[HSE06+D3(BJ)] InAlTeSe2 (space group Cm), on the lattice of InAlTeS2: computed energy band gap = 1.16 eV
[PBE0] K4Na2SbBi (space group P-6m2), -1.2% uniaxial strain along [1-100]: computed energy band gap = 1.21 eV
[PBEsol] monoclinic Cu2GeS3 (space group Cc), under +2.25% shear between [001] and [010]: computed energy band gap = 0.16 eV [observed: unstrained Cu2GeS3 (Cc): band gap 1.65 eV (powder, 295 K, quantum-efficiency edge)]
[PBEsol] Ba5V5O14 (space group P-3m1), (0001) biaxial strain, ε = +1%: computed energy band gap = 0.00 eV
[HSE06+D3(BJ)] C12H16CdN2O8 (space group C2/m): computed energy band gap = 4.90 eV
[PBEsol+D3(BJ)] In8Al2AsPSb8 (space group C222): computed energy band gap = 0.00 eV
[r²SCAN] Cd5SeTe4 (space group I-4), under +6.75% shear between [110] and [001]: computed energy band gap = 0.91 eV [observed: unstrained Cd5SeTe4 (alloy, F-43m): band gap 1.43 eV (photoluminescence)]
[mBJ] HfSiO4 (space group Cmmm): computed energy band gap = 3.60 eV [observed: HfSiO4 (amorphous): band gap 6.0 eV]
[M05] AlGaN2 (space group P-3m1): computed energy band gap = 3.90 eV
[HSE06+D3] C7H7NO2Se4 (space group P21/c), lattice fixed to that of C7H7NO2S4: computed energy band gap = 2.06 eV
[HSE06] WZ InP: computed energy band gap = 1.28 eV [observed: InP (P63mc): band gap 1.42 eV (nanostructure, 300 K, photoluminescence)]
[HSE06] Ba2ZnO2Cl2 (space group C2/m) (remark: doubtful: two programs disagree under PBEsol): computed energy band gap = 5.45 eV
[PBEsol+DMFT] WNi3 (space group P4/mmm): computed energy band gap = 0.00 eV
[PBE0] Y3NbO7 (space group Cmcm), (001) biaxial strain, ε = +0.8%: computed energy band gap = 5.22 eV
[HSE06] Zn4SSe2Te (space group Pmm2): computed energy band gap = 1.74 eV
[LDA] Pt3Nb2S8 (space group P-3m1): computed energy band gap = 1.38 eV